Computed values

## InAlS3 [R-3]
PBEsol results
single-crystal elastic constant C13: 54.11 GPa
single-crystal elastic constant C33: 144.0 GPa
single-crystal elastic constant C44: 28.08 GPa
Poisson's ratio ν<sub>H</sub> in the Hill approximation: 0.324
polycrystalline longitudinal sound velocity: 5.812 km s⁻¹
shear sound speed (polycrystalline): 2.968 km s⁻¹

## tetragonal Ag<sub>2</sub>CeIn<sub>3</sub>Rh [P-4m2, No. 115]
MACE-MPA-0 (machine-learned potential) results
formation energy per atom: -0.2 eV atom⁻¹

## rocksalt strontium monotelluride, under biaxial strain of -1.2% in the (111) plane
PBE0 results
theoretical minimum vertical band gap: 3.826 eV
experimental value: unstrained SrTe (Fm-3m): smallest direct gap 3.6 eV (optical spectroscopy)

## tetragonal Cr<sub>2</sub>O<sub>6</sub>RbY [P4/mmm, No. 123], -3.6% [100] uniaxial strain, lateral dimensions fixed
PBE results
⟨d<sub>NN</sub>⟩: 2.028 Å
min. O–1NN distance: 1.840 Å
maximum first-shell bond length around oxygen: 1.968 Å

## monoclinic Br<sub>2</sub>FeNiP<sub>2</sub> [Pm, No. 6], under an applied pressure of 3 GPa
r2SCAN results
mean density of states in a window of roughly ±0.2 eV centred on E<sub>F</sub>: 0.514 states/eV per atom

## cubic K<sub>3</sub>O<sub>12</sub>W<sub>4</sub> [Im-3m, No. 229]
PET-OMAD-S (machine-learned potential) results
bulk modulus B<sub>0</sub>: 217 GPa

## B-Ta2O5 [C2/c], +1.2% biaxial strain in the (001) plane
HSE06@PBE results
theoretical VBM–CBM gap: 4.9 eV
experimental value: Ta2O5 (phase not stated): band gap 4.0 eV (n-type)

## rock-salt TiN [Fm-3m], +2% biaxial strain in the (110) plane, other dimensions held
PBEsol results
⟨d<sub>NN</sub>⟩: 2.123 Å
min. N–1NN distance: 2.123 Å
maximum first-shell bond length around nitrogen: 2.144 Å

## monoclinic Ge<sub>3</sub>Hf<sub>3</sub>N<sub>8</sub> [Cc, No. 9]
r2SCAN results
effective mass of electrons: 0.53 m_0

## triclinic MoO<sub>8</sub>TaV [P1, No. 1], P1-type order, 100% pairs of dissimilar atoms
r2SCAN+rVV10 results
remark: doubtful: the cells may differ in a second way, such as a distortion that only some of them made, so their differences needn't come from the stated change
theoretical VBM–CBM gap: 1.6 eV

## monoclinic GeSb<sub>2</sub>SnTe<sub>5</sub> [Cm, No. 8], under biaxial strain of +2% in the (010) plane
PBEsol results
remark: doubtful
elastic strain energy: 6.050 meV atom⁻¹

## trigonal Ga<sub>2</sub>NP [P3m1, No. 156], (0001) plane strained biaxially by -4.5%, remaining dimensions unchanged
PBE results
mean density of states in a window of roughly ±0.2 eV centred on E<sub>F</sub>: 0.091 states/eV per atom
elastic strain energy: 55.93 meV atom⁻¹
average in-plane normal stress (+ tensile, − compressive): -13.16 GPa

## CaCu5-type Cu<sub>5</sub>Sr, under biaxial strain of -3% in the (0001) plane
LDA results
mean density of states in a window of roughly ±0.2 eV centred on E<sub>F</sub>: 0.455 states/eV per atom
elastic strain energy: 10.38 meV atom⁻¹
average in-plane normal stress (+ tensile, − compressive): -3.901 GPa

## orthorhombic HfO<sub>6</sub>Sr<sub>2</sub>Zr [Pmna, No. 53]
SevenNet-l3i5 (machine-learned potential) results
formation energy per atom: -3.3 eV atom⁻¹

## orthorhombic InO<sub>2</sub>S<sub>2</sub>Sb [Cmmm, No. 65]
MACE-MPA-0 (machine-learned potential) results
formation energy per atom: -0.8 eV atom⁻¹

## cubic PbS<sub>3</sub>Ti [Pm-3m, No. 221]
r2SCAN results
a-axis length: 4.760 Å
mass density: 5.410 g/cm^3
⟨d<sub>NN</sub>⟩: 2.577 Å
min. Pb–1NN distance: 3.366 Å
maximum first-shell bond length around lead: 3.366 Å
experimental value: PbS3Ti (tetragonal): density 5.74 g/cm³ (calculated from X-ray cell)